Simulation summary

DFT (PBEsol) run on Au2In2SnSb (space group No. 115) finished: V/N = 24 Å³/atom
PET-MAD-S 1.6 (machine-learned potential) run on AlTlBi2 (space group No. 122) finished: softest optical mode frequency at q = 0 (negative if unstable) = 24.08 cm⁻¹
r2SCAN meta-GGA run on eta-AuSn4 (space group No. 68), (001) in-plane biaxial strain of +1.6%, no out-of-plane cell relaxation (remark: without LO-TO splitting) finished: maximum zone-center phonon frequency (no LO-TO splitting) = 125 cm⁻¹
DFT (PBEsol) run on AgBC4P2N2 (space group No. 35) finished: V/N = 22 Å³/atom
PBEsol+SOC run on ScZn2GaAl (space group Imm2), on the lattice of LaZn2GaAl finished: DOS near EF (about ±0.2 eV) = 0.312 states/eV per atom
PET-MAD-S 1.6 (machine-learned potential) run on TaWMoSi6 (space group No. 42) finished: V/N = 14 Å³/atom
r2SCAN meta-GGA run on Mo2N (space group No. 194) finished: V/N = 12 Å³/atom; vs experiment: Mo2N (I41/amd): volume = 11.76 Å³/atom (diffraction)
r2SCAN+rVV10+SOC run on CsCl3 (space group No. 166) (remark: doubtful) finished: electron band mass = 0.98 m0
HSE06 hybrid DFT run on La2MnZnN (space group P4/mmm) finished: V/N = 22 Å³/atom
DFT (PBEsol) run on V3C (space group Cmcm) finished: DOS near EF (about ±0.2 eV) = 0.529 states/eV per atom, G_VRH = 143.5 GPa, polycrystalline Young's modulus (Hill) = 364.5 GPa, Voigt-Reuss-Hill Poisson ratio ν_VRH = 0.270, longitudinal wave speed cL in a polycrystal = 8.365 km/s, aggregate shear-wave velocity VS = 4.695 km/s
DFT (PBEsol) run on Ti4P5 (space group No. 87) finished: elastic tensor component C33 = 285.6 GPa, elastic tensor component C44 = 43.86 GPa, Voigt-Reuss-Hill Poisson ratio ν_VRH = 0.253, longitudinal wave speed cL in a polycrystal = 7.002 km/s, aggregate shear-wave velocity VS = 4.027 km/s, ΘD (elastic) = 528.7 K
SCC-DFTB (tight binding) run on BC8 Si, (001) plane strained biaxially by -3% finished: strain energy per atom = 24.19 meV atom⁻¹, half-trace of the in-plane stress tensor (compression negative) = -7.252 GPa
r2SCAN+D3(BJ) run on InAlSe2Te (space group No. 8), (001) plane strained biaxially by -1.6% (remark: without LO-TO splitting) finished: maximum zone-center phonon frequency (no LO-TO splitting) = 333 cm⁻¹
optPBE-vdW run on Hg3GeSe4 (space group No. 5) (remark: doubtful: it relaxed to a cell whose proportions differ from the given one's by over 8%) finished: enthalpy of formation = -0.1 eV/atom
SevenNet-l3i5 (machine-learned potential) run on Sr4CdCuP2As2 (space group No. 6) finished: G_VRH = 15.53 GPa, polycrystalline Young's modulus (Hill) = 40.86 GPa, Voigt-Reuss-Hill Poisson ratio ν_VRH = 0.316, longitudinal wave speed cL in a polycrystal = 3.689 km/s, aggregate shear-wave velocity VS = 1.915 km/s, ΘD (elastic) = 207.8 K
SevenNet-l3i5+D3(BJ) (machine-learned potential) run on Cd5SSe4 (space group No. 160) finished: V/N = 28 Å³/atom
HSE06 hybrid DFT run on Hg3In3AsP2Se3 (space group No. 8) finished: hole effective mass mh* harmonically averaged over directions = 0.133 m0, enthalpy of mixing ΔH_mix from the R3m end members HgInAsSe and HgInPSe = -0.203 meV atom⁻¹
M06-2X run on Al2AsSb (space group No. 156), at 0.5 GPa finished: calculated VBM–CBM gap = 3.0 eV
DFT (PBEsol) run on SrAg3Ga (space group No. 107) finished: elastic tensor component C33 = 74.46 GPa, elastic tensor component C44 = 13.07 GPa, free-carrier plasma energy averaged over all directions = 4.987 eV, basal-plane Drude plasma energy ħω_p = 5.320 eV, ωp ∥ c = 4.243 eV, orientation-averaged ρλ product = 14.61 10⁻¹⁶ Ω m²
evGW@r2SCAN run on wolframite-type ScTaO4 (space group No. 13), -3% uniaxial deformation along [010] finished: calculated minimum direct band gap = 6.793 eV
HSE06 hybrid DFT run on Zr2AuAg (space group No. 25) finished: calculated VBM–CBM gap = 0.0 eV
WC run on TiCu2Sn (space group No. 139) finished: DOS near EF (about ±0.2 eV) = 0.738 states/eV per atom, average vF = 3.573 10⁵ m/s
DFT (PBEsol) run on SrPdCuGe2 (space group I-4m2), at 8 GPa finished: softest optical mode frequency at q = 0 (negative if unstable) = 57.63 cm⁻¹
SevenNet-0 (machine-learned potential) run on fergusonite LuNbO4 finished: V/N = 12 Å³/atom